Computed values

Crystal  Space group  Case  Method  Remark  Result  observed
cesium silver antimony chloride double perovskite  -  +3.6% equibiaxial strain in (111)  PBEsol  -  conduction-band effective mass 0.35 m0  -
matlockite-type BaFI  P4/nmm  -  PBEsol  -  bulk modulus B0 34 GPa  bulk modulus = 36 GPa (powder, high-pressure X-ray diffraction)
InBP2  #115  -  PBEsol  -  average volume per atom 17.5 Å^3/atom  -
CdPt3  #221  -  r²SCAN  -  mean density of states in a window of roughly ±0.4 eV centred on EF 0.777 states/eV per atom  -
PdTe2  P-3m1  -2.4% biaxial strain in the (0001) plane  PET-MAD-S 1.6 (machine-learned potential)  without LO-TO splitting  highest Γ-point phonon frequency 181 1/cm  -
Al5Cu  #123  -  revTPSS  -  mean density of states in a window of roughly ±0.2 eV centred on EF 0.397 states/eV per atom  -
AlNaGe  #129  -  PBEsol  doubtful  ab-plane electron-phonon resistivity at room temperature 82.75 micro-ohm cm; ρph(300 K) along c 2058 micro-ohm cm; λep 0.349; electron MFP at room temperature 6.248 nm  resistivity = 300 μΩ cm (anti-PbFCl type, tetragonal, single crystal, in the basal plane, 300 K, four-terminal resistivity)
In2Li3  #166  [1-100]–[0001] shear strain: +3%  PBEsol  -  λep 0.316; electron MFP at room temperature 14.79 nm  -
In  I4/mmm  -1.2% uniaxial strain along [100]  r²SCAN  -  mean density of states in a window of roughly ±0.2 eV centred on EF 0.427 states/eV per atom; average Fermi velocity 15.66 10⁵ m/s; Drude plasma energy ħω_p averaged over directions 10.94 eV; product of resistivity and electron mean free path, averaged over directions 7.017 10⁻¹⁶ Ω m²  unstrained In (I4/mmm): plasma energy = 10.9 eV (unrestricted Drude plus two-Lorentz fit)
NaNCO  #160  -1.5% equibiaxial strain in (0001)  PBE0@PBE  -  computed electronic band gap 6.73 eV  -
Pd  Fm-3m  at 6 GPa  MEAM (force field)  -  average volume per atom 14.3 Å^3/atom  Pd (Fm-3m) at ambient pressure: volume = 14.71 Å³/atom (diffraction)
WVGe4  #123  -  PBEsol  -  heat of formation -0.14 eV atom⁻¹  -
InYN2  #115  -  LDA  -  computed electronic band gap 0.58 eV  -
zinc silicon nitride  #166  +2% biaxial (11-20) strain at constant perpendicular cell length  PET-OMat-S (machine-learned potential)  -  strain energy per atom 10.83 meV per atom; mean in-plane normal stress in the tension-positive convention 9.473 GPa  -
Li3Sb  Fm-3m  -0.5% uniaxial strain along [111]  PBEsol  -  strain energy per atom 0.177 meV per atom; uniaxial tensile stress (negative in compression) -0.516 GPa  -
InScN2  #123  -2% equibiaxial strain in (001)  PBEsol  -  lattice strain Δd/d0 of the (001) planes 1.721 %  -